DFT results

compound; space group; case; theory; remark; result; experiment
CuLi5O2Te; P4/mmm, #123; -; G0W0+BSE; -; lowest direct exciton binding energy 0.696 eV; -
WZnCdMgO6; R3, #146; -; HSE06+BSE; -; "lowest direct exciton binding energy 0.986 eV; optical gap (lowest bright exciton) 3.488 eV; real part of the complex refractive index at 589 nm with excitonic effects 2.270"; -
h-BN; -; +2.4% uniaxial deformation along [1-100]; G0W0+BSE; -; "lowest direct exciton binding energy 0.778 eV; optical gap (lowest bright exciton) 6.016 eV; real part of the complex refractive index at 589 nm with excitonic effects 2.080"; "unstrained BN (hBN, P63/mmc): exciton binding energy 149 meV (single crystal, optical absorption and cathodoluminescence); unstrained BN (hexagonal (graphite-like), P63/mmc): refractive index 1.8 (300 K, infrared)"
VAlO4; P2/c, #13; -; HSE06+BSE; -; "lowest direct exciton binding energy 0.440 eV; optical gap (lowest bright exciton) 2.405 eV"; -
Ca2PN3; Cmc2_1, #36; -; G0W0+BSE; -; "lowest direct exciton binding energy 0.570 eV; real part of the complex refractive index at 589 nm with excitonic effects 2.165"; -
SBr; Aea2; at 2 GPa; HSE06+BSE; -; "lowest direct exciton binding energy 0.895 eV; optical gap (lowest bright exciton) 2.405 eV"; -
KAsF6; R-3, #148; -3% uniaxial deformation along [0001]; HSE06+BSE; -; "lowest direct exciton binding energy 3.594 eV; optical gap (lowest bright exciton) 5.803 eV; real part of the complex refractive index at 589 nm with excitonic effects 1.483"; -
MoSrO4; I4_1/amd, #141; with the lattice vectors of BaMoO4; HSE06+BSE; -; "lowest direct exciton binding energy 2.438 eV; optical gap (lowest bright exciton) 3.338 eV; real part of the complex refractive index at 589 nm with excitonic effects 1.816"; unstrained MoSrO4 (I41/a): refractive index 1.91 (at 589 nm)
Fr2PdH6; Fm-3m; at 3 GPa; HSE06+BSE; -; "lowest direct exciton binding energy 0.984 eV; real part of the complex refractive index at 589 nm with excitonic effects 2.041"; -
wurtzite BeS; P6_3mc, #186; at 8 GPa; HSE06+BSE; -; "lowest direct exciton binding energy 0.412 eV; real part of the complex refractive index at 589 nm with excitonic effects 2.509"; -
orthorhombic Mo2ZrO8; -; -; HSE06+BSE; -; "lowest direct exciton binding energy 1.286 eV; optical gap (lowest bright exciton) 3.603 eV; real part of the complex refractive index at 589 nm with excitonic effects 2.059"; -
NaMgBN2; I-4m2; -0.75% uniaxial strain along [001]; HSE06+BSE; -; "lowest direct exciton binding energy 1.162 eV; optical gap (lowest bright exciton) 3.394 eV; real part of the complex refractive index at 589 nm with excitonic effects 1.893"; -
θ-Al2O3; C2/m, #12; (001) biaxial strain, ε = +2%; HSE06+BSE; -; "lowest direct exciton binding energy 0.523 eV; optical gap (lowest bright exciton) 5.934 eV; real part of the complex refractive index at 589 nm with excitonic effects 1.772"; "unstrained Al2O3 (R-3c): exciton binding 0.13 eV (from a model of the critical points, by vacuum ultraviolet spectroscopy); unstrained Al2O3 (phase not stated): refractive index 1.77 (at 589 nm)"
wurtzite BeO; P63mc; +3.6% shear strain between [11-20] and [0001]; HSE06+BSE; -; "lowest direct exciton binding energy 0.652 eV; optical gap (lowest bright exciton) 8.787 eV; real part of the complex refractive index at 589 nm with excitonic effects 1.792"; "unstrained BeO (bromellite (wurtzite type), P63mc): refractive index 1.719 (at 589 nm); unstrained BeO (wurtzite, P63mc): exciton binding energy 175 meV, or 0.175 eV"
NbGaSr2O6; I4/m, #87; -; HSE06+BSE; -; "lowest direct exciton binding energy 0.869 eV; real part of the complex refractive index at 589 nm with excitonic effects 2.204"; -
TiGe3O8; C2/m, #12; with the lattice vectors of SnGe3O8; HSE06+BSE; -; "lowest direct exciton binding energy 0.675 eV; real part of the complex refractive index at 589 nm with excitonic effects 2.200"; -
RbLiSO4; F-43m; -; HSE06+BSE; -; "lowest direct exciton binding energy 1.388 eV; real part of the complex refractive index at 589 nm with excitonic effects 1.551"; -
PbCl4; C2/c; at 1.5 GPa; G0W0+BSE; -; "lowest direct exciton binding energy 0.858 eV; optical gap (lowest bright exciton) 3.043 eV; real part of the complex refractive index at 589 nm with excitonic effects 2.050"; -
dolomite-type MgSrC2O6; -; (0001) biaxial strain, ε = -1%; HSE06+BSE; -; "lowest direct exciton binding energy 3.170 eV; optical gap (lowest bright exciton) 6.429 eV; real part of the complex refractive index at 589 nm with excitonic effects 1.704"; -
TiGeSi2O8; Immm, #71; (001) biaxial strain, ε = +0.8%; HSE06+BSE; -; "lowest direct exciton binding energy 0.622 eV; real part of the complex refractive index at 589 nm with excitonic effects 2.100"; -
NbAlO4; Cmmm, #65; -1.5% uniaxial deformation along [100]; HSE06+BSE; -; lowest direct exciton binding energy 0.573 eV; -
VLaO4; I4_1/a, #88; -; HSE06+BSE; doubtful; "lowest direct exciton binding energy 1.223 eV; optical gap (lowest bright exciton) 3.940 eV; real part of the complex refractive index at 589 nm with excitonic effects 2.256"; -
C2F4; P2_1/c, #14; at 4 GPa; HSE06+BSE; -; "lowest direct exciton binding energy 3.833 eV; optical gap (lowest bright exciton) 4.899 eV; real part of the complex refractive index at 589 nm with excitonic effects 1.590"; -
SrO2; C2/c; at 2.5 GPa; HSE06+BSE; -; "lowest direct exciton binding energy 2.444 eV; optical gap (lowest bright exciton) 4.782 eV; real part of the complex refractive index at 589 nm with excitonic effects 1.869"; -
thortveitite-type Sc2Ge2O7; -; (100) biaxial strain, ε = -1.5%; HSE06+BSE; -; "lowest direct exciton binding energy 0.857 eV; optical gap (lowest bright exciton) 5.571 eV; real part of the complex refractive index at 589 nm with excitonic effects 1.961"; unstrained Sc2Ge2O7 (C2/m): refractive index 1.847
CsCaTlF4; I4mm; -; G0W0+BSE; -; "lowest direct exciton binding energy 1.123 eV; optical gap (lowest bright exciton) 5.748 eV; real part of the complex refractive index at 589 nm with excitonic effects 1.705"; -
AsNO; P3_2, #145; with the lattice vectors of PNO; HSE06+BSE; -; "lowest direct exciton binding energy 0.443 eV; optical gap (lowest bright exciton) 4.238 eV; real part of the complex refractive index at 589 nm with excitonic effects 2.159"; -
SiH3I; Pmn2_1, #31; -; HSE06+BSE; -; "lowest direct exciton binding energy 1.391 eV; optical gap (lowest bright exciton) 3.416 eV; real part of the complex refractive index at 589 nm with excitonic effects 1.901"; -
La2H2ClI3; P3m1, #156; with the lattice vectors of Y2H2ClI3; HSE06+BSE; doubtful; "lowest direct exciton binding energy 0.471 eV; optical gap (lowest bright exciton) 3.318 eV; real part of the complex refractive index at 589 nm with excitonic effects 2.521"; -
TiZr3O8; P-43m, #215; (001) biaxial strain, ε = +0.8%; HSE06+BSE; -; "lowest direct exciton binding energy 0.587 eV; optical gap (lowest bright exciton) 4.549 eV; real part of the complex refractive index at 589 nm with excitonic effects 2.362"; -
TiLiNaTeO6; R3, #146; -; G0W0+BSE; -; "lowest direct exciton binding energy 1.000 eV; optical gap (lowest bright exciton) 4.776 eV; real part of the complex refractive index at 589 nm with excitonic effects 1.948"; -
SeP2O6F2; P-3, #147; -; HSE06+BSE; -; "lowest direct exciton binding energy 1.098 eV; optical gap (lowest bright exciton) 4.185 eV; real part of the complex refractive index at 589 nm with excitonic effects 1.933"; -